{"formula": "Fe2RbCl6", "sg": "#187", "xc": "r2SCAN+U", "largest atomic moment [μB]": 3.88, "magnetisation [T]": 0.00, "lead of parallel spins over the best other order [meV per magnetic atom]": -2}
{"formula": "MoCuO4", "sg": "#2", "xc": "r2SCAN meta-GGA", "largest atomic moment [μB]": 0.68, "magnetisation [T]": 0.12, "lead of parallel spins over the best other order [meV per magnetic atom]": 2}
{"formula": "EuO2H", "sg": "#11", "xc": "r2SCAN meta-GGA", "largest atomic moment [μB]": 5.96, "magnetisation [T]": 1.48, "lead of parallel spins over the best other order [meV per magnetic atom]": 0.0}
{"formula": "Be2MnP2", "sg": "#72", "xc": "r2SCAN+rVV10", "largest atomic moment [μB]": 3.79, "magnetisation [T]": 0.00, "lead of parallel spins over the best other order [meV per magnetic atom]": -293}
{"formula": "SrEu2F6", "sg": "Immm", "xc": "r2SCAN meta-GGA", "remark": "the magnetic order is undecided", "largest atomic moment [μB]": 6.78, "magnetisation [T]": 1.11, "lead of parallel spins over the best other order [meV per magnetic atom]": 0.0}
{"formula": "MoOF2", "sg": "#9", "xc": "r2SCAN+U", "largest atomic moment [μB]": 1.07, "magnetisation [T]": 0.00, "lead of parallel spins over the best other order [meV per magnetic atom]": -4}
{"formula": "HfU2", "sg": "#191", "xc": "r2SCAN meta-GGA", "largest atomic moment [μB]": 1.13, "magnetisation [T]": 0.00, "size of the spin polarisation at Fermi level [%]": 0.0, "lead of parallel spins over the best other order [meV per magnetic atom]": -7}
{"formula": "CrBaO3", "sg": "#194", "xc": "r2SCAN+U", "largest atomic moment [μB]": 1.74, "magnetisation [T]": 0.34, "size of the spin polarisation at Fermi level [%]": 100, "lead of parallel spins over the best other order [meV per magnetic atom]": 6}
{"formula": "9R-MnBaO3", "xc": "r2SCAN+U", "largest atomic moment [μB]": 2.57, "magnetisation [T]": 0.00, "lead of parallel spins over the best other order [meV per magnetic atom]": -64, "experimental value": "MnBaO3 (P63/mmc): ordered moment = 1.31 μB (for Mn, 1.7 K, neutron powder diffraction)"}
{"formula": "AlIrCoFe", "sg": "#216", "xc": "r2SCAN meta-GGA", "largest atomic moment [μB]": 3.22, "magnetisation [T]": 1.15, "size of the spin polarisation at Fermi level [%]": 100, "lead of parallel spins over the best other order [meV per magnetic atom]": 224}
{"formula": "MnCu2Zn", "sg": "Fm-3m", "xc": "r2SCAN meta-GGA", "largest atomic moment [μB]": 3.84, "magnetisation [T]": 0.90, "size of the spin polarisation at Fermi level [%]": 30, "lead of parallel spins over the best other order [meV per magnetic atom]": 71.9}
{"formula": "Ni2NaO3", "sg": "#10", "xc": "r2SCAN+U", "remark": "the magnetic order is undecided", "largest atomic moment [μB]": 1.67, "magnetisation [T]": 0.00, "size of the spin polarisation at Fermi level [%]": 0.0, "lead of parallel spins over the best other order [meV per magnetic atom]": -44}
{"formula": "Fe3Mn3GeP2", "sg": "#174", "xc": "r2SCAN meta-GGA", "largest atomic moment [μB]": 3.16, "magnetisation [T]": 1.48, "size of the spin polarisation at Fermi level [%]": 43, "lead of parallel spins over the best other order [meV per magnetic atom]": 63}
{"formula": "TlCuF6", "sg": "R-3", "xc": "r2SCAN+rVV10", "largest atomic moment [μB]": 1.22, "magnetisation [T]": 0.00, "lead of parallel spins over the best other order [meV per magnetic atom]": -4}
{"formula": "K3CrSe4", "sg": "Fmm2", "xc": "r2SCAN meta-GGA", "largest atomic moment [μB]": 1.43, "magnetisation [T]": 0.05, "size of the spin polarisation at Fermi level [%]": 100, "lead of parallel spins over the best other order [meV per magnetic atom]": 8}
{"formula": "V2RhO5F", "sg": "#31", "xc": "r2SCAN meta-GGA", "remark": "the magnetic order is undecided", "largest atomic moment [μB]": 0.81, "magnetisation [T]": 0.25, "size of the spin polarisation at Fermi level [%]": 100, "lead of parallel spins over the best other order [meV per magnetic atom]": 3.5}
{"formula": "MnPb2F6", "sg": "#12", "xc": "r2SCAN meta-GGA", "largest atomic moment [μB]": 4.12, "magnetisation [T]": 0.00, "lead of parallel spins over the best other order [meV per magnetic atom]": -38}
{"formula": "VMnNaBr6", "sg": "#5", "xc": "r2SCAN+U+rVV10", "remark": "the magnetic order is undecided", "largest atomic moment [μB]": 4.56, "magnetisation [T]": 0.33, "lead of parallel spins over the best other order [meV per magnetic atom]": 0.0}
{"formula": "Cs2Ba4I9", "sg": "P-1", "xc": "r2SCAN+rVV10", "remark": "the magnetic order is undecided", "largest atomic moment [μB]": 0.09, "magnetisation [T]": 0.02}
{"formula": "AuGd2LiO6", "sg": "#14", "xc": "GGA-PBE", "largest atomic moment [μB]": 6.80, "magnetisation [T]": 0.00, "lead of parallel spins over the best other order [meV per magnetic atom]": -2}
{"formula": "MoNbO2F4", "sg": "#2", "xc": "r2SCAN+U", "largest atomic moment [μB]": 1.75, "magnetisation [T]": 0.00, "lead of parallel spins over the best other order [meV per magnetic atom]": -13.3}
{"formula": "CoAs2O4", "sg": "#135", "xc": "r2SCAN+U", "largest atomic moment [μB]": 2.59, "magnetisation [T]": 0.00, "lead of parallel spins over the best other order [meV per magnetic atom]": -6}
{"formula": "CoMn3YB", "sg": "#191", "xc": "r2SCAN meta-GGA", "largest atomic moment [μB]": 2.93, "magnetisation [T]": 1.37, "size of the spin polarisation at Fermi level [%]": 57, "lead of parallel spins over the best other order [meV per magnetic atom]": 65}
{"formula": "Ba2Cu3O4Br2", "sg": "I4/mmm", "xc": "r2SCAN meta-GGA", "largest atomic moment [μB]": 0.62, "size of the spin polarisation at Fermi level [%]": 50}